Simulation summary

## orthorhombic GeSiCSn (space group Pmm2)
r2SCAN results
lattice constant a: 3.255 Å
b: 3.955 Å
unit cell dimension c: 5.579 Å
mass density: 5.350 g/cc
mean nearest-neighbor separation: 2.118 Å
minimum distance from C to its nearest neighbors: 1.907 Å

## trigonal In₂GaAlN₄ (space group P3m1), 30% unlike-species pairs, P3m1 ordering
PBE+D3(BJ) results
remark: doubtful: it includes the strain energy of another functional's geometry
relative energy taking the P3m1 atomic ordering with 40% unlike-species pairs as zero: -0.244 meV per atom

## monoclinic Co₂NbWO₈ (space group C2/m)
PBE+U results
lattice constant a: 9.644 Å
b: 9.051 Å
unit cell dimension c: 7.836 Å
β (conventional cell): 114.3 °

## Pd5Hg (space group P3m1)
PET-OMAD-S (machine-learned potential) results
G_Hill: 33.34 GPa
E_VRH: 93.98 GPa
C11: 205.7 GPa
C12: 159.5 GPa
C13: 140.4 GPa
C33: 273.9 GPa

## tr6-calcium disilicide
PBE results
cell volume per atom: 21.9 Å^3/atom
measured: CaSi2 (P-3m1): volume = 22.25 Å³/atom (diffraction)

## TaGe (space group F-43m)
PBEsol+SOC results
electronic density of states near the Fermi level (within about 0.2 eV): 0.858 states/eV per atom
mean Fermi speed: 3.548 10⁵ m/s

## rhombohedral In₇PAs₆ (space group R3)
PET-OMat-S (machine-learned potential) results
cell volume per atom: 29.2 Å^3/atom

## orthorhombic SnHgSTe (space group Pmm2)
LDA results
v_t (polycrystal): 1.338 km/s
θ_D from elastic constants: 150.3 K

## rock-salt ZrN (space group Fm-3m)
optB86b-vdW results
formation energy per atom: -1.99 eV/atom
measured: formation enthalpy = -1.89 eV/atom (298 K)

## CdNiCr2O6 (space group P1)
PBE+U results
cell volume per atom: 10.9 Å^3/atom

## trigonal CoNiGe (space group P3m1), with the lattice vectors of PdNiGe
BLYP results
net magnetization: 0.31 Bohr magnetons per atom

## cubic IrSi₂ (space group Fm3̄m), +2.4% strain applied along the [001] axis
r2SCAN results
lowest zone-center optical phonon frequency (negative if imaginary): 269.9 cm⁻¹

## TlSbO2 (space group P4mm), -0.75% biaxial strain in the (001) plane
PBE+D3(BJ) results
lattice constant a: 3.772 Å
unit cell dimension c: 5.209 Å
mass density: 8.024 g/cc
mean nearest-neighbor separation: 2.207 Å
minimum distance from Tl to its nearest neighbors: 2.530 Å
longest center-to-vertex distance in the Tl coordination polyhedron: 2.530 Å

## fcc platinum
PBEsol results
cell volume per atom: 15.0 Å^3/atom
measured: volume = 15.09 Å³/atom (diffraction)

## monoclinic MnMoGe₂ (space group P2₁)
PBE results
electronic density of states near the Fermi level (within about 0.2 eV): 0.579 states/eV per atom
electron spin polarization in an energy window around E_F: 1.53 %
highest spin moment of any atom: 2.632 μB

## A15 Mo₃Ga
SCAN results
electronic density of states near the Fermi level (within about 0.2 eV): 0.435 states/eV per atom

## tetragonal Hg₄SeSTe₂ (space group P4/mmm)
PET-OMat-S (machine-learned potential) results
G_Hill: 18.11 GPa
E_VRH: 48.54 GPa
C11: 75.76 GPa
C12: 35.84 GPa
C13: 36.62 GPa
C33: 85.87 GPa

## Pb4HgSe5 (space group I4/mmm)
GFN1-xTB (tight binding) results
remark: without LO-TO splitting
maximum zone-center phonon frequency (no LO-TO splitting): 182 cm⁻¹

## titanium disulfide (TiS₂), freestanding sheet
PBE+SOC results
average in-plane Young's modulus of the sheet: 73.89 N/m

## monoclinic ScGa₃O₆ (space group Cm)
PBE results
remark: doubtful
m_h* (harmonic average over directions): 1.087 m_0

## triclinic Ga₈SnGeO₁₆ (space group P1̄), ε_biax = -3% in the (010) plane, all other strains zero
r2SCAN results
remark: doubtful: two programs disagree under PBEsol
E(ε) − E(0): 31.34 meV per atom

## orthorhombic Pb₄Sn₂Nb₂O₁₃ (space group Imm2)
MACE-MPA-0 (machine-learned potential) results
remark: without LO-TO splitting
maximum zone-center phonon frequency (no LO-TO splitting): 765 cm⁻¹

## cubic cadmium telluride
PBEsol results
lattice constant a: 6.489 Å
mass density: 5.834 g/cc
mean nearest-neighbor separation: 2.810 Å
measured: a = 6.48 Å (zincblende, 300 K), density = 5.854 g/cm³ (single crystal, 293 K)

## monoclinic LuScSi₂O₇ (space group C2)
PBEsol results
formation energy per atom: -3.33 eV/atom